We ran rSCAN on K2ZrTaO6 (space group Fm-3m) and found that its theoretical energy gap is 0.0 eV.
We ran r2SCAN+D3(BJ) on C8H9NSe (space group P-1) and found that its softest optical mode frequency at q = 0 (negative if unstable) is 47.29 cm-1.
When RbNa5As2 (space group Immm) is calculated with PET-OMat-S (machine-learned potential) (remark: without LO-TO splitting), the highest optical phonon frequency at Γ is 227 cm-1.
We ran HISS on Ta3Ti2W3 (space group Immm) and found that its V/N is 17 A^3/atom.
When ScTiNi (space group Pnma) is calculated with HSE06, the theoretical energy gap is 0.0 eV.
When TiPdGe (space group P-62m) (+0.8% uniaxial strain along [0001]) is calculated with AM05, the density of states within about 0.2 eV of the Fermi energy is 0.570 states/eV per atom.
When NiAs-type BaO (space group P63/mmc) is calculated with WC, the theoretical energy gap is 2.4 eV. Experiment gives BaO (cubic, Fm-3m) a band gap of 3.8 eV (300 K).
When Fe2PtGa3 (space group P4/mmm) is calculated with SevenNet-0 (machine-learned potential), the C44 is 48.09 GPa, the ν (Hill average) is 0.363, the longitudinal wave speed cL in a polycrystal is 3.852 km s⁻¹, the polycrystalline shear wave velocity is 1.784 km s⁻¹ and the elastic-constant Debye temperature TD is 251.8 K.
When ScAu3O6 (space group P-1) is calculated with LDA, the theoretical energy gap is 0.9 eV.
We ran r2SCAN+SOC on MoP2 (space group C2/m) (-1.2% uniaxial strain parallel to [001]) and found that its V/N is 15 A^3/atom.
When KRuO3 (space group P2_1/c) (-0.5% (001) biaxial strain) is calculated with PBEsol+DMFT, the largest screened d-shell local moment in the paramagnetic phase is 0.689 Bohr magnetons and the largest instantaneous d-shell magnetic moment is 1.567 Bohr magnetons.
We ran HSE06 on PbCd2Se3 (space group P2_1/m) and found that its theoretical direct gap Eg,dir is 1.542 eV.
When SiO2 (space group P2_12_12_1) (+1% (001) biaxial strain) is calculated with Tersoff (force field), the V/N is 15 A^3/atom. In experiments on unstrained SiO2 (P212121), the volume is 15.57 Å³/atom (diffraction).
When InAlBP3 (space group Imm2) is calculated with PBEsol, the formation energy is -0.1 eV atom⁻¹.
We ran r²SCAN on Pt7Cu (space group Fm-3m) (+1% (001) biaxial strain) and found that its density of states within about 0.2 eV of the Fermi energy is 1.198 states/eV per atom, its elastic strain energy is 2.431 meV atom⁻¹ and its average in-plane stress (tensile positive) is 2.623 GPa.
When R-phase NiTi (space group P-3) (+1% (0001) biaxial strain) is calculated with PET-OMAD-S (machine-learned potential), the V/N is 13 A^3/atom. Experiment gives unstrained NiTi (P-3) a volume of 13.66 Å³/atom (diffraction).
When CoPtBr6 (space group C2/m) (ferromagnetic (110) sheets with alternating magnetization) is calculated with r2SCAN+rVV10, the maximum atom-resolved spin moment is 2.566 Bohr magnetons and the relative energy (reference: run with ferromagnetic initial moments) is -3.09 meV per Co atom.
We ran PET-OMat-S (machine-learned potential) on YZr4O10 (space group I4/m) (strained +1.5% in shear between [110] and [001]) and found that its elastic strain energy is 0.426 meV atom⁻¹ and its shear stress τ is 0.785 GPa.
When Al3GaP4S12Se4 (space group P1) (+1% (001) biaxial strain) is calculated with PET-MAD-S 1.6 (machine-learned potential), the V/N is 24 A^3/atom.
We ran vdW-DF3-opt2 on LaBi3Mo4N12 (space group C2) and found that its conduction-band effective mass is 1.07 m_0.
When orthorhombic IrSi (uniaxial [010] strain of +4.5%, laterally clamped) is calculated with r²SCAN, the mean distance to the closest neighbouring atom is 2.421 Å, the shortest bond length from Ir to its first coordination sphere is 2.421 Å and the maximum distance from Ir to its first-shell neighbors is 2.615 Å.
We ran QSGW on Cd2GaBiO6 (space group R3) and found that its theoretical direct gap Eg,dir is 2.141 eV.
When Ta3FePd (space group Cmme) is calculated with PBEsol, the V/N is 16 A^3/atom.
When WPd2Se6 (space group C2/m) is calculated with rev-vdW-DF2 (remark: doubtful: it includes the strain energy of another functional's geometry), the formation energy is -0.2 eV atom⁻¹.
We ran DD-r2SCANH on In5Br4I (space group C2/m) and found that its theoretical energy gap is 2.1 eV.
When BiAs2SbSe2Te4 (space group Pm) is calculated with HSE06, the theoretical direct gap Eg,dir is 0.595 eV.
We ran r²SCAN on Ti5Mg3 (space group Cmmm) and found that its V/N is 18 A^3/atom.
When Mg2Sc2O5 (space group P6_3/mmc) is calculated with vdW-DF2, the reciprocal of the direction-averaged inverse hole effective mass is 1.583 m_0.
When Rh5Co (space group P4/mmm) (-3% uniaxial strain parallel to [001]) is calculated with PBEsol, the mean ε_trans is 1.052 %.
We ran MS-PBEl on FeCo2Ga (space group P4/mmm) and found that its density of states within about 0.2 eV of the Fermi energy is 0.299 states/eV per atom, its mean Fermi velocity ⟨vF⟩ is 4.838 10⁵ m/s, its spin polarization near EF is 48.93 % and its maximum atom-resolved spin moment is 2.800 Bohr magnetons.
When Na2CdPbO4 (space group P2/m) is calculated with BEEF-vdW, the conduction-band effective mass is 0.28 m_0.
When La2AgAuO4 (space group P-1) (uniaxial [010] strain of +2%, laterally clamped) is calculated with HSE06 (remark: doubtful), the reciprocal of the direction-averaged inverse hole effective mass is 0.878 m_0.